DFT results

Mg2CdZnO4 (magnesium cadmium zinc oxide) in I-42m by DFT-r2SCAN => computed E_g (direct) 1.906 eV
Li2PdI6 in P-31m, sheet, 2 layers by HISS+SOC => computed E_g (direct) 1.274 eV
MgNb2S4 (magnesium niobium sulfide) in Pnnm, (001) surface plane, 8.4 Å film by DFT-HSE06 => computed E_g (direct) 0.559 eV
BiInSe3 (bismuth indium selenide) in Pnma, (100) surface plane, 14.7 Å film by HISS => computed E_g (direct) 1.951 eV
YGaN2 (yttrium gallium nitride) in P3m1, (11-20) surface plane, 7.0 Å film by rSCAN => computed E_g (direct) 1.810 eV
ScPb2BiO6 in P21/c, (010) surface, 11.7 Å film by DFT-HSE06 => computed E_g (direct) 2.465 eV
(001)-oriented silver(I) tellurite surface in P2_1/c, 10.8 Å film by HSE12s => computed E_g (direct) 3.584 eV
(010)-oriented HgZn2SSe2 surface in Cm, 4.0 Å film by DFT-HSE06 => computed E_g (direct) 2.875 eV
CsScGeBr6 in P312 by DFT-r2SCAN => computed E_g (direct) 3.064 eV
alpha-V2O5 in Pmmn, (100) surface, 5.3 Å film by DFT (LDA) => computed E_g (direct) 2.500 eV; vs observed: bulk V2O5 (Pmmn): smallest direct gap 2.3 eV (powder, diffuse reflectance)
(11-20)-oriented rubidium(I) oxide surface in R-3m, 8.3 Å film by AM05 => computed E_g (direct) 0.685 eV
lithium azide in R-3m by GW (G₀W₀@r2SCAN) => computed E_g (direct) 7.611 eV